Calculated properties

Crystal	Symmetry	System	Theory	Result	observed
monoclinic Ag₃NiRh₂	C2/m	-	r2SCAN	enthalpy of formation 0.27 eV atom⁻¹	-
orthorhombic TaV₁₅	Cmmm	-	PBEsol	mean atomic volume 13.3 Å^3/atom	-
tetragonal Ag₁₀TiHf	I4/mmm	-	HSE06	computed band gap 0.00 eV	-
L12-ordered Pt₃Cr	-	ε_biax = +1.5% in the (110) plane	WC	density of states within about 0.2 eV of the Fermi energy 1.220 states/eV per atom; mean Fermi speed 3.164 10⁵ m/s; spin polarization ratio near the Fermi energy 56.46 %; largest local spin magnetic moment μ_spin 2.691 μ_B	unstrained Pt3Cr (Pm-3m): ordered moment = 2.88 μB (for Cr, polarized neutron diffraction)
hexagonal Ir₆WTa	P6̄m2	-	TPSS	density of states within about 0.2 eV of the Fermi energy 0.466 states/eV per atom	-
trigonal RuZrAs	P31m	constrained to the ZrRuP lattice	PBEsol	computed band gap 0.00 eV	unstrained RuZrAs (P-62m): band gap = 0 eV (a metal, no gap)
tetragonal Ga₄Mn₂Sc	I4/mmm	-	r2SCAN+rVV10	enthalpy of formation -0.41 eV atom⁻¹	-
monoclinic Al₃In₂Sc₂Sb₇	Cm	-	r2SCAN	enthalpy of formation -0.23 eV atom⁻¹	-